compound & symmetry & system & theory & remark & V/N [A^3/atom] & experiment \\
\hline
Mn2RuAl3 & P4/mmm & - & HSE06 hybrid DFT & doubtful & 14.5 & - \\
yttrium pentaphosphide & P21/m, No. 11 & - & r2SCAN meta-GGA & - & 20.5 & - \\
TiMo3Ga2C2 & P3m1, No. 156 & - & r²SCAN+SOC & - & 13.2 & - \\
Mo3Co & Cmmm, No. 65 & - & EAM (force field) & doubtful: it relaxed to a cell whose proportions differ from the given one's by over 8% & 14.8 & - \\
PdPtAg2 & F222, No. 22 & - & EAM (force field) & - & 15.4 & - \\
MnGa4 & Im-3m, No. 229 & (111) in-plane biaxial strain of -1% & r2SCAN meta-GGA & - & 17.0 & - \\
Pd3Cu2 & R-3m, No. 166 & under 8 GPa & r2SCAN meta-GGA & - & 13.1 & - \\
RhPdCuAl & F-43m, No. 216 & under 12 GPa & HSE06 hybrid DFT & - & 12.5 & - \\
Ti3Mo2Si2C7 & R3m, No. 160 & (0001) in-plane biaxial strain of -1.5% & DFT (PBEsol) & - & 11.8 & - \\
CSi5 & P3m1, No. 156 & - & DFT-LDA & - & 16.2 & - \\
Ag3AuSe2 & R-3m, No. 166 & - & MS1 & - & 29.1 & Ag3AuSe2 (I4132): volume = 20.52 Å³/atom (diffraction) \\
Sn6Si3Ge & R3m, No. 160 & - & r2SCAN meta-GGA & - & 29.1 & - \\